1. VReS2Te2 in P-6m2, +1.5% biaxial strain in the (0001) plane: rev-vdW-DF2 computed VBM–CBM gap 0.0 eV
2. ordered Hf0.5Zr0.5O2 in R-3m, #166: HSE06@PBE computed VBM–CBM gap 5.5 eV
3. ordered Ga0.5Al1.5O3 in Cm, #8: WC computed VBM–CBM gap 3.5 eV; vs expt.: Ga0.5Al1.5O3 (alloy, R-3c): band gap 7.88 eV (film, XPS energy-loss onset)
4. Ba2ZrHfO6 in Fm-3m: DFT-LDA computed VBM–CBM gap 3.3 eV
5. AlN: HSE06+D3(BJ) computed VBM–CBM gap 5.6 eV; vs expt.: band gap 6.2 eV (wurtzite, 298 K)
6. hexagonal La2O3 in P-3m1, #164: HSEsol computed VBM–CBM gap 5.3 eV; vs expt.: band gap 5.4 eV
7. ordered Si0.125Ge0.875 in P3m1, #156: PBE0 computed VBM–CBM gap 1.4 eV
8. AlTaN2O in C2/m, #12, (001)-plane biaxial strain: +2.4%, cell clamped out of plane: DFT (PBEsol) computed VBM–CBM gap 1.2 eV
9. SnPbTe2 in R-3m, #166: DFT (PBEsol) computed VBM–CBM gap 0.2 eV
10. V3PdCd8 in P4/mmm, #123: optB86b-vdW (remark: not the ground state) computed VBM–CBM gap 0.0 eV
11. WZrS4 in P222_1, #17: DFT (PBEsol) computed VBM–CBM gap 0.0 eV
12. Ga3AlP2As2 in Amm2, #38: DFT (PBE) computed VBM–CBM gap 1.0 eV
13. CaAl2ZrO6 in R32, #155: PBE0@PBE computed VBM–CBM gap 6.3 eV
14. modderite (CoAs), biaxially strained by +1.5% in the (001) plane: DFT (PBE) computed VBM–CBM gap 0.0 eV; vs expt.: unstrained CoAs (Pnma): band gap 0 eV (a metal, no gap)
15. Cr5S8 in P-3m1, #164, under 2 GPa: DFT-LDA computed VBM–CBM gap 0.0 eV
16. Ge2MoCrTe6, sheet: rVV10 computed VBM–CBM gap 0.2 eV